Formula	Space group	experiment	Method	Remark	E_form [eV/atom]
rocksalt AgCl	-	formation enthalpy = -127 kJ/mol (cubic, 293 K)	SCAN	-	-0.59
ordered Mg2Sn0.75Ge0.25	Pm-3m, No. 221	-	PBEsol	-	-0.22
NaZnP	F-43m, No. 216	-	PBEsol	-	-0.22
GaCuS2	P3m1, No. 156	-	PBEsol	-	-0.44
In2PN	P-4m2, No. 115	-	PBEsol	-	0.03
TiAgGa2	P4/mmm	-	PBEsol	-	-0.33
ordered VTa0.5Nb0.5C2	P4/mmm, No. 123	-	MACE-MPA-0 (machine-learned potential)	-	-0.50
M'-YTaO4	-	formation enthalpy = -2067 kJ/mol (M' monoclinic, powder, 298 K, oxide melt solution calorimetry with literature oxide enthalpies)	PBEsol	-	-3.37
A15 Ta3Sn	-	-	PET-MAD-S 1.6 (machine-learned potential)	-	-0.08
Li3Ga2	R-3m	-	SCAN	doubtful: it includes the strain energy of another functional's geometry	-0.36
TiMoSi	P3m1, No. 156	-	PBEsol	-	-0.10
BAl2AsSb2	I-4m2	-	TPSS	doubtful: it includes the strain energy of another functional's geometry	0.05
ordered GaAs0.75Sb0.25	P3m1, No. 156	-	PET-OMAD-S (machine-learned potential)	-	-0.24
WSiC2	P-4m2, No. 115	-	r2SCAN	-	0.41
Hf3ZrN4	P-6m2	-	r2SCAN	-	-1.88
LaYO3	P-6m2, No. 187	-	PBEsol	-	-3.33
Li8Se3S	Pm-3m	-	PBE	-	-1.29
TiTaAg2	P-6m2	-	r2SCAN+SOC	doubtful: it includes the strain energy of another functional's geometry	0.28
ZnSe	P6_3/mmc, No. 194	ZnSe (stilleite, F-43m): formation enthalpy = -163 kJ/mol	MACE-MPA-0 (machine-learned potential)	-	-0.41
HfTi2C3	P-3m1, No. 164	-	PBEsol	-	-0.91
Hf2CP	P-3m1, No. 164	-	PBEsol	-	-0.97
KMgBi	P4/nmm, No. 129	-	PBE	doubtful: it includes the strain energy of another functional's geometry	-0.48
LaAlO3	P-6m2	LaAlO3 (perovskite, R-3c): formation enthalpy = -3.7345 eV/atom (298 K)	PBEsol	-	-2.79
ordered ScSb0.75P0.25	Pm-3m, No. 221	-	PET-OMAD-S (machine-learned potential)	-	-1.05